1. NaAlSbH in P6<sub>3</sub>mc: PBEsol volume per atom 22 Å3/atom
2. LaIBr<sub>2</sub> in Cmc2<sub>1</sub>: HSE06+D3(BJ) volume per atom 33 Å3/atom
3. Rb3KN4F2 in Cm: r2SCAN volume per atom 21 Å3/atom
4. Mo<sub>2</sub>TaW<sub>2</sub>N<sub>5</sub> in P3m1: OFR2 volume per atom 10 Å3/atom
5. TaPtAl in Imma: EAM (force field) volume per atom 17 Å3/atom
6. ordered Cd<sub>0.2</sub>Hg<sub>0.8</sub>S<sub>0.2</sub>Te<sub>0.8</sub> in Imm2: SOGGA11 volume per atom 37 Å3/atom
7. Rb<sub>2</sub>AuCuSe<sub>2</sub> in C2/m: PET-MAD-S 1.6 (machine-learned potential) volume per atom 34 Å3/atom
8. Pd<sub>3</sub>Si<sub>2</sub> in R-3m: PBEsol volume per atom 14 Å3/atom
9. Zr<sub>2</sub>RuIn in P4/mmm: PET-OMAD-S (machine-learned potential) volume per atom 19 Å3/atom
10. Co4Ni5 in I4/mmm: EAM (force field) volume per atom 11 Å3/atom
11. Ti<sub>3</sub>C<sub>2</sub> in R3m: PET-OMAD-S (machine-learned potential) volume per atom 12 Å3/atom
12. ordered Sn<sub>0.5</sub>Ge<sub>0.125</sub>Si<sub>0.375</sub> in Pmm2: r2SCAN+SOC volume per atom 27 Å3/atom
13. WRh2Cu in Fmmm: PET-MAD-S 1.6 (machine-learned potential) volume per atom 14 Å3/atom
14. NaTaO<sub>3</sub> in R-3: PBEsol volume per atom 13 Å3/atom; vs expt.: NaTaO3 (Pnma): volume = 12.54 Å³/atom (diffraction)
15. Li2InAlSe2S2 in C2: LDA volume per atom 22 Å3/atom
16. rhombohedral double perovskite Ba<sub>2</sub>BiSbO<sub>6</sub>: r2SCAN volume per atom 16 Å3/atom; vs expt.: volume = 15.66 Å³/atom (diffraction)
17. ZrNb<sub>2</sub>Mo in P4/mmm: LDA volume per atom 17 Å3/atom
18. Mo<sub>2</sub>RhCo in Pmmm: PBEsol volume per atom 13 Å3/atom
19. Ba<sub>3</sub>Sn<sub>2</sub>O<sub>7</sub> in Cmmm: rigid-ion Morse (force field) volume per atom 15 Å3/atom
20. ordered Mg<sub>0.5</sub>Cd<sub>0.5</sub>Se in Pc: PET-OMat-S+D3(BJ) (machine-learned potential) volume per atom 26 Å3/atom
21. Cd<sub>7</sub>Se<sub>2</sub>Te<sub>5</sub> in C2/m: PBEsol volume per atom 26 Å3/atom
22. ScAgCuZn in F-43m: PBEsol volume per atom 16 Å3/atom
23. In<sub>2</sub>BiPO<sub>8</sub> in Immm: MACE-MPA-0+D3(BJ) (machine-learned potential) volume per atom 12 Å3/atom
24. Sr<sub>2</sub>AuSb in Fm-3m: PET-OMAD-S (machine-learned potential) volume per atom 29 Å3/atom